First-principles data

Q: What does TM give for ScNi5Al4 [No. 123]?
A: The electronic density of states near the Fermi level (within about 0.4 eV) is 0.503 states/eV per atom.

Q: What does PBEsol give for CrCu3Se4 [No. 215]?
A: The electronic density of states near the Fermi level (within about 0.4 eV) is 0.332 states/eV per atom, the spin polarization P close to the Fermi level is 92.30 % and the maximum spin magnetic moment on a single atom is 1.251 μ_B.

Q: What does PBEsol give for SrMgPdGe2 [No. 119]?
A: The electronic density of states near the Fermi level (within about 0.4 eV) is 0.371 states/eV per atom.

Task: estimate the PBEsol result for a neutral Zr self-interstitial in MgZr3Pt2PdIn2 [No. 8] (27-atom cell).
Answer: electronic density of states near the Fermi level (within about 0.4 eV) 0.580 states/eV per atom

Q: What does WC give for a neutral missing Au atom in SrAuSi [No. 156] (54-atom cell)?
A: The electronic density of states near the Fermi level (within about 0.4 eV) is 0.565 states/eV per atom.

Q: What does r2SCAN give for a substitutional Sb impurity at the As site in La4Ge2As [No. 122] (1 in 4)?
A: The electronic density of states near the Fermi level (within about 0.4 eV) is 0.713 states/eV per atom.

Q: What does mBEEF give for Mn substituting for Mg in MgYAu2 [P63/mmc] (1 in 8)?
A: The electronic density of states near the Fermi level (within about 0.4 eV) is 0.506 states/eV per atom, the spin polarization P close to the Fermi level is -0.92 %, the net μ_spin per cell is 4.125 μ_B and the maximum spin magnetic moment on a single atom is 4.282 μ_B.

Q: What does HSE06 give for a substitutional Zn impurity at the Pd site (next to 2 Cu, 2 In and 8 Pd) in Pd6CuIn [No. 123] (1 in 24)?
A: The electronic density of states near the Fermi level (within about 0.4 eV) is 0.511 states/eV per atom.

Q: What does HSE06 give for B19 TiAu [No. 51]?
A: The electronic density of states near the Fermi level (within about 0.4 eV) is 0.529 states/eV per atom, the spin polarization P close to the Fermi level is -4.59 % and the maximum spin magnetic moment on a single atom is 1.124 μ_B.
When TiAu (Pmma) is measured, the ordered moment is 0.15 μB (orthorhombic Pmma, for Ti, neutron diffraction).

Task: estimate the SCAN result for a substitutional P impurity at the Si site (site 2 of 6) in GeSi3C3Sn [No. 156] (16.7% P).
Answer: electronic density of states near the Fermi level (within about 0.4 eV) 0.135 states/eV per atom

Task: estimate the PBEsol result for neutral antisite Nb on the Y sublattice in Y2TiNbGe2 [No. 115] (24-atom cell).
Answer: electronic density of states near the Fermi level (within about 0.4 eV) 0.836 states/eV per atom

Task: estimate the PBEsol result for MgScRhPt [P-42m].
Answer: electronic density of states near the Fermi level (within about 0.4 eV) 0.357 states/eV per atom

Q: What does r2SCAN give for AlGe13C2 [No. 8] (middle pair)?
A: The electronic density of states near the Fermi level (within about 0.4 eV) is 0.149 states/eV per atom and the E_int of the pair (< 0 for attraction) is -0.014 eV.

Task: estimate the PBEsol result for D03 Fe3Ga (remark: doubtful: the average over energy may be far from the value at the Fermi level itself, and can even change the other way).
Answer: electronic density of states near the Fermi level (within about 0.4 eV) 0.992 states/eV per atom and spin polarization P close to the Fermi level -24.43 %

Q: What does r2SCAN+SOC give for a substitutional Li impurity at the Mg site in Mg3RhPd2Ga3 [No. 189] (1 in 9)?
A: The electronic density of states near the Fermi level (within about 0.4 eV) is 0.393 states/eV per atom.

Task: estimate the PBEsol result for Sr2Ca4La [No. 156].
Answer: electronic density of states near the Fermi level (within about 0.4 eV) 1.430 states/eV per atom

Task: estimate the HSE06 result for Sn3Si7 [Imm2].
Answer: electronic density of states near the Fermi level (within about 0.4 eV) 0.057 states/eV per atom

Task: estimate the HSE06 result for a neutral La vacancy in LaPdAuSn2 [P-1] (30-atom cell).
Answer: electronic density of states near the Fermi level (within about 0.4 eV) 0.373 states/eV per atom

Task: estimate the HSEsol result for a substitutional Zr impurity at the Ti site in TiNb5 [No. 12] (1 in 4).
Answer: electronic density of states near the Fermi level (within about 0.4 eV) 1.175 states/eV per atom

Q: What does r2SCAN give for V4Mn7NiGa4 [P-43m] (remark: doubtful)?
A: The electronic density of states near the Fermi level (within about 0.4 eV) is 0.610 states/eV per atom, the spin polarization P close to the Fermi level is -13.64 %, the maximum spin magnetic moment on a single atom is 3.321 μ_B and the mixing energy relative to VMn2Ga and VNi2Ga in the Fm-3m structure is 21.16 meV/atom.

Q: What does r2SCAN give for a neutral Cu self-interstitial in CuMn5S8 [No. 216] (28-atom cell)?
A: The electronic density of states near the Fermi level (within about 0.4 eV) is 0.491 states/eV per atom, the spin polarization P close to the Fermi level is 33.32 %, the net μ_spin per cell is 19.39 μ_B and the maximum spin magnetic moment on a single atom is 3.656 μ_B.

Q: What does HSE06 give for a substitutional Ni impurity at the Al site (3-fold site) in RhAl3 [No. 194] (1 in 24)?
A: The electronic density of states near the Fermi level (within about 0.4 eV) is 0.156 states/eV per atom.

Task: estimate the PBEsol result for CoNi2Cu2 [No. 164].
Answer: electronic density of states near the Fermi level (within about 0.4 eV) 0.914 states/eV per atom, spin polarization P close to the Fermi level -54.30 % and maximum spin magnetic moment on a single atom 1.702 μ_B

Q: What does r2SCAN give for Mg7TiH16 [No. 225]?
A: The electronic density of states near the Fermi level (within about 0.4 eV) is 0.051 states/eV per atom and the maximum spin magnetic moment on a single atom is 0.939 μ_B.

Task: estimate the PBEsol result for a substitutional Zn impurity at the In site (site 1 of 6) in In6N3PAs2 [No. 156] (1 in 18).
Answer: electronic density of states near the Fermi level (within about 0.4 eV) 0.158 states/eV per atom

Task: estimate the rMS-RPBEl result for CuAl7 [Cm].
Answer: electronic density of states near the Fermi level (within about 0.4 eV) 0.344 states/eV per atom

Q: What does TM give for Ti4WRh3 [No. 123]?
A: The electronic density of states near the Fermi level (within about 0.4 eV) is 0.919 states/eV per atom.

Q: What does HSEsol give for MgHfPt14 [No. 123]?
A: The electronic density of states near the Fermi level (within about 0.4 eV) is 0.770 states/eV per atom.

Q: What does optB86b-vdW give for a neutral Al self-interstitial in CuAlGe [No. 216] (24-atom cell)?
A: The electronic density of states near the Fermi level (within about 0.4 eV) is 0.282 states/eV per atom.

Q: What does SG4 give for a substitutional As impurity at the Se site (next to 3 Cu and 1 Ge) in orthorhombic copper germanium selenide (1 in 15)?
A: The electronic density of states near the Fermi level (within about 0.4 eV) is 0.248 states/eV per atom.

Task: estimate the r2SCAN+SOC result for CaPd6In6 [No. 12].
Answer: electronic density of states near the Fermi level (within about 0.4 eV) 0.451 states/eV per atom

Task: estimate the PBEsol result for Te substituting for S (next to 3 Co and 1 S) in Co3CuS8 [R-3] (1 in 16).
Answer: electronic density of states near the Fermi level (within about 0.4 eV) 0.543 states/eV per atom